When Ti3Rh2In3 (P-62m) (temperature: 300) is calculated with self-consistent phonons (a learned potential corrected by r2SCAN, on DFT's structure as the potential relaxed it when warm), the static ω_min in the supercell (SCPH, r2SCAN-corrected ML potential, T = 300 K) is 47 cm⁻¹, the SCPH static frequency of the lowest cell-doubling phonon at room temperature with an r2SCAN-corrected MLIP is 57 cm⁻¹, the static frequency of the lowest-lying zone-centre optic mode at room temperature by SCPH with an interatomic potential corrected to the r2SCAN level is 76 cm⁻¹, the anharmonicity measure σ including zero-point motion at room temperature from SCPH with an r2SCAN-corrected potential is 0.18, the mean atomic volume at room temperature by SCPH with an r²SCAN-corrected machine-learned force field is 17.79 A^3/atom and the SCPH lattice vibrational free energy at room temperature (r2SCAN-corrected machine-learned force field) is -26.4 meV per atom. We ran GGA-PBEsol on La₄SbTe₂ (I-42d) and found that its crystallographic density Dx is 7.21 g/cm³, its ΔE vs. competing phases is -2 meV per atom and its N(EF) is 0.60 per eV per atom. We ran r²SCAN on Zr₃Tc₂In (P4/mmm) and found that its formation energy is -0.46 eV atom⁻¹. When NaH₂AsO₄·H₂O (P2₁2₁2₁) is calculated with r²SCAN, the volume is 10.1 A^3/atom. In experiments on NaAsH4O5 (P21/m), the volume is 10.66 Å³/atom (diffraction).